α-NaFeO2-type potassium bismuth sulfide / GGA-PBEsol / elastic stiffness constant C33 65.07 GPa / elastic stiffness constant C44 26.77 GPa / VRH Poisson's ratio 0.256 / aggregate compressional wave velocity VP 3.919 km s⁻¹ / S-wave velocity of the polycrystalline material 2.245 km s⁻¹ / Debye temperature from elastic wave velocities 248.8 K
trigonal CdMgSSe (P3m1, #156) / GGA-PBEsol / elastic stiffness constant C33 83.03 GPa / elastic stiffness constant C44 13.84 GPa / VRH Poisson's ratio 0.368 / aggregate compressional wave velocity VP 4.323 km s⁻¹ / S-wave velocity of the polycrystalline material 1.974 km s⁻¹ / Debye temperature from elastic wave velocities 225.4 K
trigonal MgZnO₂ (P3m1, #156), +0.75% (0001) biaxial strain / GGA-PBEsol / elastic stiffness constant C33 152.5 GPa / elastic stiffness constant C44 45.45 GPa / strain energy Es 0.662 meV atom⁻¹ / average in-plane normal stress (+ tensile, − compressive) 1.435 GPa / VRH Poisson's ratio 0.351 / aggregate compressional wave velocity VP 6.576 km s⁻¹
tetragonal Ge₂C (I4₁/amd, #141) / GGA-PBEsol / elastic stiffness constant C33 191.2 GPa / elastic stiffness constant C44 94.62 GPa / VRH Poisson's ratio 0.308 / empirical-model Hv 7.867 GPa
hexagonal Y₃ZrB₈ (P6/mmm, #191) / GGA-PBEsol / elastic stiffness constant C33 363.6 GPa / elastic stiffness constant C44 193.0 GPa / frequency of the highest optical mode at Γ in the computed cell 715.2 cm^-1 / mixing energy relative to YB₂ and ZrB₂ in the P6/mmm structure 15.76 meV atom⁻¹ / VRH Poisson's ratio 0.144 / aggregate compressional wave velocity VP 8.845 km s⁻¹
trigonal Hf₂TaC₂N (P3̄m1, #164) / r²SCAN / elastic stiffness constant C33 522.0 GPa / elastic stiffness constant C44 219.8 GPa / isotropically averaged Drude plasma energy 5.586 eV / ωp (basal plane) 6.214 eV / intraband plasma energy for polarisation parallel to the c axis 4.050 eV / bulk resistivity × MFP, directional mean 13.30 10⁻¹⁶ Ω m²
wurtzite aluminum nitride (P6₃mc, #186) / GGA-PBEsol / elastic stiffness constant C33 355.5 GPa / elastic stiffness constant C44 111.7 GPa / VRH Poisson's ratio 0.253 / empirical-model Hv 18.09 GPa / aggregate compressional wave velocity VP 10.55 km s⁻¹ / S-wave velocity of the polycrystalline material 6.068 km s⁻¹; vs expt.: C33 395 GPa (hexagonal, single crystal, 298 K), C44 124.6 GPa (single crystal, ultrasonic pulse-echo), Poisson's ratio 0.25 (ceramic, 298 K), Knoop hardness 12 GPa (295 K), longitudinal speed of sound 10.73 km/s (ceramic, sample density 3.254 g/cm3), transverse speed of sound 6.28 km/s (ceramic)
tetragonal platinum(II) sulfide (P4₂/mmc, #131), uniaxial strain ∥ [001]: -1.5% / GGA-PBEsol / elastic stiffness constant C33 331.4 GPa / elastic stiffness constant C44 23.33 GPa / strain energy Es 2.442 meV atom⁻¹ / uniaxial stress σ (positive in tension) -2.797 GPa / VRH Poisson's ratio 0.402 / aggregate compressional wave velocity VP 4.367 km s⁻¹
hexagonal zinc sulfide, uniaxial strain ∥ [0001]: +0.8% / GGA-PBEsol / elastic stiffness constant C33 150.1 GPa / elastic stiffness constant C44 28.29 GPa / strain energy Es 0.315 meV atom⁻¹ / uniaxial stress σ (positive in tension) 0.995 GPa / VRH Poisson's ratio 0.309 / aggregate compressional wave velocity VP 5.416 km s⁻¹; vs expt.: unstrained ZnS (P63mc): C33 140.8 GPa, C44 28.6 GPa, Poisson's ratio 0.31 (single crystal); unstrained ZnS (sphalerite, F-43m): longitudinal speed of sound 5.38 km/s
hexagonal CaCu₅ (P6/mmm, #191) / GGA-PBEsol / elastic stiffness constant C33 201.8 GPa / elastic stiffness constant C44 50.91 GPa / VRH Poisson's ratio 0.309 / aggregate compressional wave velocity VP 4.952 km s⁻¹ / S-wave velocity of the polycrystalline material 2.602 km s⁻¹ / Debye temperature from elastic wave velocities 354.8 K
CaCu2Si2 (I4/mmm) / GGA-PBEsol / elastic stiffness constant C33 186.9 GPa / elastic stiffness constant C44 62.94 GPa / VRH Poisson's ratio 0.261 / aggregate compressional wave velocity VP 6.190 km s⁻¹ / S-wave velocity of the polycrystalline material 3.520 km s⁻¹ / Debye temperature from elastic wave velocities 464.3 K
rutile GeO2 (P42/mnm) / GGA-PBEsol / elastic stiffness constant C33 533.5 GPa / elastic stiffness constant C44 142.3 GPa / VRH Poisson's ratio 0.258 / aggregate compressional wave velocity VP 8.153 km s⁻¹ / S-wave velocity of the polycrystalline material 4.659 km s⁻¹ / Debye temperature from elastic wave velocities 729.7 K; vs expt.: C33 599.4 GPa (rutile structure, 298 K), C44 161.5 GPa (single crystal, ultrasonics), Poisson's ratio 0.26 (tetragonal), longitudinal speed of sound 8.56 km/s (rutile, 293 K, Hill average of single-crystal elastic constants, ultrasonic pulse), transverse speed of sound 4.9 km/s (rutile, 298 K), Debye temperature 773.3 K (rutile, 293 K, from elastic constants, Hill average of single-crystal elastic constants, ultrasonic pulse)
trigonal AuCuAl₂ (P3m1, #156) / r²SCAN / elastic stiffness constant C33 226.4 GPa / elastic stiffness constant C44 37.10 GPa / isotropically averaged Drude plasma energy 6.717 eV / ωp (basal plane) 6.785 eV / intraband plasma energy for polarisation parallel to the c axis 6.579 eV / bulk resistivity × MFP, directional mean 11.62 10⁻¹⁶ Ω m²
rutile tin dioxide, -1% (001) biaxial strain / GGA-PBEsol / elastic stiffness constant C33 407.7 GPa / elastic stiffness constant C44 93.69 GPa / strain energy Es 2.464 meV atom⁻¹ / average in-plane normal stress (+ tensile, − compressive) -3.041 GPa / VRH Poisson's ratio 0.311; vs expt.: unstrained SnO2 (P42/mnm): C33 449 GPa (single crystal, ultrasonic pulse superposition), C44 103.7 GPa (single crystal), Poisson's ratio 0.291 (polycrystal, 293 K)
trigonal Hf₂VCN₂ (P3m1, #156) / GGA-PBEsol / elastic stiffness constant C33 467.9 GPa / elastic stiffness constant C44 202.9 GPa / isotropically averaged Drude plasma energy 4.526 eV / ωp (basal plane) 4.856 eV / intraband plasma energy for polarisation parallel to the c axis 3.780 eV / bulk resistivity × MFP, directional mean 11.57 10⁻¹⁶ Ω m²
hexagonal AlWRuC (P6̄m2, #187) / GGA-PBEsol / elastic stiffness constant C33 483.1 GPa / elastic stiffness constant C44 63.32 GPa / VRH Poisson's ratio 0.326 / aggregate compressional wave velocity VP 5.974 km s⁻¹ / S-wave velocity of the polycrystalline material 3.039 km s⁻¹ / Debye temperature from elastic wave velocities 441.6 K
tetragonal Ti₂MoCN₂ (I4/mmm, #139) / r²SCAN / elastic stiffness constant C33 601.9 GPa / elastic stiffness constant C44 146.5 GPa / isotropically averaged Drude plasma energy 6.376 eV / ωp (basal plane) 7.647 eV / intraband plasma energy for polarisation parallel to the c axis 2.231 eV / bulk resistivity × MFP, directional mean 7.898 10⁻¹⁶ Ω m²
H2CdO2 (P-3m1), +1% biaxial strain in the (0001) plane / PBE+D3(BJ) / elastic stiffness constant C33 53.61 GPa / elastic stiffness constant C44 18.02 GPa / strain energy Es 0.792 meV atom⁻¹ / average in-plane normal stress (+ tensile, − compressive) 1.414 GPa / VRH Poisson's ratio 0.285
HT-lithium cobalt oxide / GGA-PBEsol / elastic stiffness constant C33 225.7 GPa / elastic stiffness constant C44 62.98 GPa / VRH Poisson's ratio 0.259 / aggregate compressional wave velocity VP 7.420 km s⁻¹ / S-wave velocity of the polycrystalline material 4.230 km s⁻¹ / Debye temperature from elastic wave velocities 703.0 K; vs expt.: Poisson's ratio 0.24 (pulse-echo ultrasound), longitudinal speed of sound 6.961 km/s (polycrystal, 95% dense, ultrasonic pulse-echo), transverse speed of sound 4.088 km/s (polycrystal, 95% dense, ultrasonic pulse-echo)
trigonal GeSi₃ (P3m1, #156), -2% (0001) biaxial strain / GGA-PBEsol / elastic stiffness constant C33 215.7 GPa / elastic stiffness constant C44 45.67 GPa / strain energy Es 11.49 meV atom⁻¹ / average in-plane normal stress (+ tensile, − compressive) -4.599 GPa / VRH Poisson's ratio 0.249 / aggregate compressional wave velocity VP 7.424 km s⁻¹
tetragonal CaAgTeF (P4/nmm, #129) / GGA-PBEsol / elastic stiffness constant C33 76.62 GPa / elastic stiffness constant C44 29.29 GPa / VRH Poisson's ratio 0.309 / aggregate compressional wave velocity VP 3.955 km s⁻¹ / S-wave velocity of the polycrystalline material 2.081 km s⁻¹ / Debye temperature from elastic wave velocities 254.8 K
HfCo2Si2 (I4/mmm) / GGA-PBEsol / elastic stiffness constant C33 356.6 GPa / elastic stiffness constant C44 120.5 GPa / VRH Poisson's ratio 0.267 / aggregate compressional wave velocity VP 6.308 km s⁻¹ / S-wave velocity of the polycrystalline material 3.559 km s⁻¹ / Debye temperature from elastic wave velocities 501.8 K
tetragonal CaRh₂Ge₂ (I4/mmm, #139) / GGA-PBEsol / elastic stiffness constant C33 177.9 GPa / elastic stiffness constant C44 56.39 GPa / VRH Poisson's ratio 0.274 / aggregate compressional wave velocity VP 5.200 km s⁻¹ / S-wave velocity of the polycrystalline material 2.902 km s⁻¹ / Debye temperature from elastic wave velocities 370.1 K
trigonal In₂GaN₃ (P3̄m1, #164), +2% (0001) biaxial strain / GGA-PBEsol / elastic stiffness constant C33 350.4 GPa / elastic stiffness constant C44 96.73 GPa / strain energy Es 11.07 meV atom⁻¹ / average in-plane normal stress (+ tensile, − compressive) 7.926 GPa / VRH Poisson's ratio 0.343 / aggregate compressional wave velocity VP 5.530 km s⁻¹